DFT results

At the r²SCAN level, TbLaCo4 (F-43m) shows a density of states N(E) averaged over approximately E$_F$ ± 0.4 eV of 1.375 states/eV per atom, a spin polarization ratio near the Fermi energy of -69.98 % and a largest atomic spin magnetic moment of 5.862 Bohr magnetons.
At the PBE level, Ni shows a total magnetic moment per atom of 0.63 μB/atom. As measured, it has a saturation moment per atom of 0.6 μB (fcc).
At the LDA level, Ga$_4$B$_2$Sb$_3$P$_3$ (P1, triclinic) shows a volume per atom of 19.6 Å^3/atom.
According to PBE, the (11$\bar{2}$0) face of NbMoN$_2$ (P$\bar{6}$m2, hexagonal) (thickness t = 8.8 Å) (remark: doubtful: it includes the strain energy of another functional's geometry) has an E$_{surf}$ of 1.58 J m-2.
According to PBE+D3(BJ), the (001) surface of rock-salt KCl (Fm-3m) (12.5 Å film) (remark: doubtful: it includes the strain energy of another functional's geometry) has an E$_{surf}$ of 0.23 J m-2. When it is measured, the surface energy is 0.11 J/m² ((001) face, extrapolated to 0 K, cleavage or contact angle).
According to PBE, the (110) surface of gamma-TiAl (P4/mmm) (4.0 Å film) has a mean nearest-neighbor separation of 2.743 Å, a film thickness t from the outermost nuclear positions of 1.894 Å and a minimum interatomic distance of 2.732 Å.
According to PBEsol, a Pd substitutional on Ni ($\mathrm{Pd_{Ni}}$) in IrCo$_2$NiAl$_4$ (P4/mmm, tetragonal) (1 out of 4) has a density of states N(E) averaged over approximately E$_F$ ± 0.4 eV of 0.394 states/eV per atom, a spin polarization ratio near the Fermi energy of 15.62 % and a largest atomic spin magnetic moment of 0.470 Bohr magnetons.
According to r²SCAN, a slab model of the (0001) surface of TaSi$_2$ (≈9 Å thick, Ta → Mo substitution at the outermost Ta sites) has an E$_{vac}$ − E$_F$ of 4.45 eV.
According to PBEsol, a neutral Pt vacancy in NiPtF6 (R-3) (32-atom cell) has a net spin magnetization integrated over the cell of 6 Bohr magnetons and a largest atomic spin magnetic moment of 1.636 Bohr magnetons.
According to PET-OMat-S (machine-learned potential), the neutral H interstitial ($\mathrm{H_{i}}$) in YTiGe (P4/nmm, tetragonal) (relative to the pure elements, supercell of 24 atoms) has a formation energy of -0.77 eV.
At the HSE06@PBE level, the (110) face of zinc-blende SiC (H-passivated thin film, t = 15.5 Å) shows a calculated E$_g$^dir of 2.643 eV. When bulk SiC (cubic, F-43m) is measured, the smallest direct gap is 6.0 eV (300 K).
At the r²SCAN level, the (100) face of Cs$_2$TiBrICl$_4$ (I4mm, tetragonal) (thickness t = 14.8 Å) shows an ionisation energy of 6.36 eV.
According to PET-OMAD-S (machine-learned potential), C49 ZrSi$_2$ has a volume per atom of 16.3 Å^3/atom. In experiments on it, the volume is 16.79 Å³/atom (diffraction).
At the TPSS level, Si shows a calculated energy band gap of 0.68 eV. In experiments on it, the band gap is 1.11 eV (300 K).
According to MACE-MPA-0 (machine-learned potential), AlIn$_2$GaO$_6$ (R3, rhombohedral) has a bulk modulus K of 168 GPa.
At the rev-vdW-DF2 level, the neutral Rb vacancy ($\mathrm{V_{Rb}}$) in Rb$_2$PdAgF$_6$ (I4/mmm, tetragonal) (30-atom host supercell) shows a density of states N(E) averaged over approximately E$_F$ ± 0.4 eV of 0.244 states/eV per atom.